Computed values

compound, symmetry, system, method, remark, result, expt.
rhombohedral In₃Ga₅P₆As₂, R3m, -, DFT-HSE06, -, computed largest energy gap near the Fermi level 1.086 eV; computed ε(lowest unoccupied) − ε(highest occupied) 1.086 eV, -
alpha-V2O5, Pmmn, "Ta substituting for V, 1 in 8", DFT-r2SCAN, -, computed largest energy gap near the Fermi level 1.939 eV; computed ε(lowest unoccupied) − ε(highest occupied) 1.939 eV, "undoped V2O5 (layered bulk V2O5, Pmmn): optical gap = 2.35 eV (optical measurement from earlier literature)"
triclinic K₂B₂S₇, P1̄, "neutral S-site vacancy (V_S) (site 2 of 4), calculated in a cell of 44 atoms", Hartree-Fock, -, computed largest energy gap near the Fermi level 10.29 eV; computed ε(lowest unoccupied) − ε(highest occupied) 10.29 eV, -
AgGaSe2O8, C2/m, "neutral Ag-on-Ga antisite, 48-atom cell", AM05, "doubtful: the moment doesn't fit the electron count, so bands are partly filled on this k-mesh", computed largest energy gap near the Fermi level 1.113 eV; computed ε(lowest unoccupied) − ε(highest occupied) 0.000 eV, -
keatite (SiO₂), -, "neutral Si-site vacancy (V_Si) (site 2 of 2), calculated in a cell of 36 atoms", DFT-HSE06, -, computed largest energy gap near the Fermi level 3.279 eV; computed ε(lowest unoccupied) − ε(highest occupied) 3.015 eV; net magnetic moment of the simulation cell (spin only) 4 μ_B; maximum spin magnetic moment on a single atom 0.760 μ_B, "undoped SiO2 (hexagonal, P3121): band gap = 8.9 eV (direct)"
MnSe2O5, C2/c, "neutral Mn vacancy, 32-atom cell", DFT-HSE06, -, computed largest energy gap near the Fermi level 2.331 eV; computed ε(lowest unoccupied) − ε(highest occupied) 2.331 eV; net magnetic moment of the simulation cell (spin only) 13 μ_B; maximum spin magnetic moment on a single atom 4.425 μ_B, -
orthorhombic NaTaO₃, Cmcm, -, LC-ωPBE, -, computed largest energy gap near the Fermi level 9.259 eV; computed ε(lowest unoccupied) − ε(highest occupied) 9.259 eV, NaTaO3 (perovskite): band gap = 4.0 eV (undoped photocatalyst)
orthorhombic Y₃GaS₆, Cmc2₁, -, DD-RSH-CAM, -, computed largest energy gap near the Fermi level 3.509 eV; computed ε(lowest unoccupied) − ε(highest occupied) 3.509 eV, "band gap = 2.88 eV (powder, optical absorption edge)"
monoclinic Hg₂Mo₂O₇, P2/c, -, SOGGA11, -, computed largest energy gap near the Fermi level 2.692 eV; computed ε(lowest unoccupied) − ε(highest occupied) 2.692 eV, -
zincblende GaSb, -, -, DFT-r2SCAN, -, computed largest energy gap near the Fermi level 0.398 eV; computed ε(lowest unoccupied) − ε(highest occupied) 0.398 eV, "band gap = 0.72 eV (sphalerite, at Γ)"
tetragonal Cu₂ZnGeTe₄, I4̄2m, -, vdW-DF-cx, -, computed largest energy gap near the Fermi level 0.360 eV; computed ε(lowest unoccupied) − ε(highest occupied) 0.000 eV, -
rhombohedral Li₇TaO₆, R3, "Ge substituting for Li (Ge_Li) (site 1 of 3), substitution level 1/14", DFT-HSE06, -, computed largest energy gap near the Fermi level 2.475 eV; computed ε(lowest unoccupied) − ε(highest occupied) 1.277 eV; net magnetic moment of the simulation cell (spin only) 1 μ_B; maximum spin magnetic moment on a single atom 0.697 μ_B, -
trigonal RbScS₂O₈, P3̄, "neutral O-site vacancy (V_O) (4-fold site), calculated in a cell of 36 atoms", DD-RSH-CAM, "doubtful: the cells may differ in a second way, such as a distortion that only some of them made, so their differences needn't come from the stated change", computed largest energy gap near the Fermi level 8.861 eV; computed ε(lowest unoccupied) − ε(highest occupied) 8.861 eV, -
triclinic BaVSnF₆, P1, -, DFT-PBEsol, -, computed largest energy gap near the Fermi level 0.528 eV; computed ε(lowest unoccupied) − ε(highest occupied) 0.528 eV, -
Ba2CuTeO6, I4/mmm, "Se substituting for Te, 1 in 4", DFT-HSE06, -, computed largest energy gap near the Fermi level 1.827 eV; computed ε(lowest unoccupied) − ε(highest occupied) 1.827 eV; net magnetic moment of the simulation cell (spin only) 4 μ_B; maximum spin magnetic moment on a single atom 0.787 μ_B, -
CuSiO3, Pmma, "Sn substituting for Si, 25% Sn", DFT (LDA), "not the ground state; doubtful: the moment doesn't fit the electron count, so bands are partly filled on this k-mesh", computed largest energy gap near the Fermi level 0.345 eV; computed ε(lowest unoccupied) − ε(highest occupied) 0.000 eV, "undoped CuSiO3 (dehydrated dioptase, R-3): band gap = 3.52 eV (powder, 300 K, UV-VIS reflectance)"
RbAgO2, Cmcm, "Cl substituting for O, 1 in 16", DFT-HSE06, -, computed largest energy gap near the Fermi level 1.787 eV; computed ε(lowest unoccupied) − ε(highest occupied) 1.787 eV; net magnetic moment of the simulation cell (spin only) 1 μ_B; maximum spin magnetic moment on a single atom 0.393 μ_B, -
ZnWO4, P2/c, "Bi substituting for W, 1 in 8", DFT-HSE06, -, computed largest energy gap near the Fermi level 3.149 eV; computed ε(lowest unoccupied) − ε(highest occupied) 0.000 eV; net magnetic moment of the simulation cell (spin only) 1 μ_B; maximum spin magnetic moment on a single atom 0.187 μ_B, -
triclinic Bi₂Se₃, P1̄, "neutral Bi-site vacancy (V_Bi) (site 2 of 2), calculated in a cell of 30 atoms", vdW-DF3-opt2, -, computed largest energy gap near the Fermi level 1.012 eV; computed ε(lowest unoccupied) − ε(highest occupied) 0.000 eV, "undoped Bi2Se3 (tetradymite, R-3m): band gap = 0.27 eV (298 K)"
tetragonal CuPN₂, I4̄2d, "Rh substituting for P (Rh_P), with 6.25% rhodium", r2SCAN+SOC, -, computed largest energy gap near the Fermi level 1.285 eV; computed ε(lowest unoccupied) − ε(highest occupied) 0.575 eV, -
monoclinic Cu₂ZnSiSTe₃, Cm, -, DFT-HSE06, -, computed largest energy gap near the Fermi level 1.197 eV; computed ε(lowest unoccupied) − ε(highest occupied) 1.197 eV, -
orthorhombic SrCaMgPSb, Cmc2₁, "neutral Sr-site vacancy (V_Sr), calculated in a cell of 30 atoms", optB88-vdW, -, computed largest energy gap near the Fermi level 1.055 eV; computed ε(lowest unoccupied) − ε(highest occupied) 0.000 eV, -
Ac2MnO2Se2, P-1, "neutral O vacancy, 28-atom cell", SCAN, -, computed largest energy gap near the Fermi level 0.763 eV; computed ε(lowest unoccupied) − ε(highest occupied) 0.655 eV, -
tetragonal Rb₂AsOF₅, I4mm, -, HSEsol, -, computed largest energy gap near the Fermi level 5.484 eV; computed ε(lowest unoccupied) − ε(highest occupied) 5.484 eV, -